C6H6Cl2CuN4 (P-1): theory against experiment

Volume
- calculated, r2SCAN+rVV10: 11.72 Å³/atom
- expt.: 12.25 Å³/atom (173 K, diffraction)